Calculated properties

With PET-OMAD-S (machine-learned potential), we obtain for Al1 B2 In1 N4 [R3m] (remark: without LO-TO splitting) a highest-frequency Γ mode without LO–TO splitting of 1193 cm-1.

Calculations on VFe [Pm-3m] (-1.5% biaxial strain in the (001) plane) with DFT-LDA yield a calculated energy gap of 0.00 eV.

With DFT (PBE), we obtain for Nb4CdAlC2 [P-6m2] a V/N of 15.3 Å³/atom.

With revPBE, we obtain for Bi1 Li5 [R32] a DOS within ~0.2 eV of EF of 0.391 states/eV per atom.

With vdW-DF-cx, we obtain for monoclinic zirconium(IV) molybdate [C2/c] a calculated energy gap of 2.78 eV.

Calculations on gamma′-TaCo3 with DFT (PBE) yield a bulk modulus B0 of 248 GPa.

With DFT (PBEsol), we obtain for Ge2 O8 Si1 Zr1 [Pmmm] a calculated energy gap of 1.11 eV.

With DFT (PBE), we obtain for Ir1 Mn3 [P6_3/mmc] (-0.75% uniaxial strain along [1-100]) a V/N of 11.6 Å³/atom.

Calculations on Al4 As1 P3 [Amm2] with DFT (PBE) yield an E_form of -0.59 eV per atom.

When BaCu2S2 (phase not stated) is measured, the band gap is 2.3 eV. With PBE0, we obtain for tetragonal BaCu2S2 a calculated energy gap of 2.14 eV.

With SevenNet-l3i5 (machine-learned potential), we obtain for La3TiO6 [P-62m] a frequency of the lowest Γ-point optical mode (negative values denote imaginary frequencies) of 74.40 cm-1.

Calculations on Co2 Nb1 Ru1 [P4/mmm] with DFT (PBEsol) yield a bulk modulus B0 of 273 GPa.

With DFT (PBEsol), we obtain for Al2 Au3 Ga1 Se6 [Cm] an E_form of -0.29 eV per atom.

With DFT (PBEsol), we obtain for Ca3 Cl3 P1 [Pm-3m] (+3.6% shear strain between [110] and [001]) a static εr of 10.4.

With MACE-MPA-0+D3(BJ) (machine-learned potential), we obtain for O6 Pb1 Sn2 Zn1 [Cm] a bulk modulus B0 of 54 GPa.

With rSCAN, we obtain for As1 S3 Tl3 [R3m] (-1% biaxial strain in the (11-20) plane) a harmonic average of the effective mass of holes over crystal directions of 0.396 m_e.

With MACE-MPA-0 (machine-learned potential), we obtain for Hg1 Pb3 S2 Te2 [P4/mmm] a V/N of 31.0 Å³/atom.

Calculations on C1 N3 Nb4 [P3m1] with r2SCAN meta-GGA yield a V/N of 13.6 Å³/atom.

Calculations on B3N2Sb [P31m] with rev-vdW-DF2 yield a frequency of the lowest Γ-point optical mode (negative values denote imaginary frequencies) of 254.6 cm-1.

Calculations on HgCd2SeTe2 [I-4m2] with WC yield a bulk modulus B0 of 51 GPa.

Calculations on Pb3 S2 Se2 Sr1 [R-3m] with PET-OMAD-S (machine-learned potential) yield a frequency of the lowest Γ-point optical mode (negative values denote imaginary frequencies) of 35.88 cm-1.

Calculations on B2NP [P3m1] with DFT (PBE) yield a calculated min. direct gap of 0.936 eV.

With DFT (PBEsol), we obtain for As1 Mg3 P1 [Pmm2] (+3% biaxial strain in the (001) plane) (remark: doubtful) a static εr of 14.5.

With optB88-vdW, we obtain for Cd1 Fe1 O1 S1 [R3m] (-1.5% uniaxial strain along [0001]) a magnetic moment per atom of 0.95 μB/atom.

Experimentally, Si3N4 (P63/m) has a highest zone-centre phonon of 1047 cm⁻¹ (Raman). With DFT (PBEsol), we obtain for β-Si3N4 [P63/m] (started as P63) (remark: without LO-TO splitting) a highest-frequency Γ mode without LO–TO splitting of 1040 cm-1.

Calculations on As3 Ga1 In5 Sb3 [Cm] with PET-MAD-S 1.6 (machine-learned potential) yield a bulk modulus B0 of 49 GPa.

As measured, unstrained PbCl2 (orthorhombic, Pnma) has a band gap of 4.86 eV (5 K, from n=1 and n=2 excitons, assumed hydrogenic, exciton series). With PBE0@PBE, we obtain for cotunnite (plumbous chloride) [Pnma] (+1.5% biaxial strain in the (001) plane) a calculated energy gap of 5.48 eV.

Calculations on Ge1 Hf1 O8 Ti1 Zr1 [I-4] with DFT (PBEsol) yield a ρ_calc of 6.862 g/cc, an average nearest-neighbor distance ⟨dNN⟩ of 1.867 Å, a lattice parameter a of 4.902 Å, a unit-cell edge length c of 10.44 Å and a ⟨d⟩ from the Ti site to its 4 NNs of 1.849 Å.

Calculations on Re1 Ta1 Te4 [P-3m1] (at 6 GPa) with rev-vdW-DF2 yield a DOS within ~0.4 eV of EF of 0.776 states/eV per atom.

With mBJ, we obtain for Pb1 Se2 Zn1 [Cm] an electron effective mass of 0.21 m_e.

Calculations on Ge4 S1 Se3 [Pm] (-2.4% biaxial strain in the (001) plane) with rev-vdW-DF2 yield a lattice parameter a of 4.266 Å, a cell length b of 3.747 Å, a unit-cell edge length c of 10.96 Å, a ρ_calc of 5.302 g/cc, an average nearest-neighbor distance ⟨dNN⟩ of 2.530 Å and a shortest S nearest-neighbour distance of 2.444 Å.

Calculations on C1 Hf1 Mo1 N1 [Pm] (+1.5% biaxial strain in the (001) plane, other dimensions held) with DFT (PBE) yield a DOS within ~0.4 eV of EF of 0.355 states/eV per atom.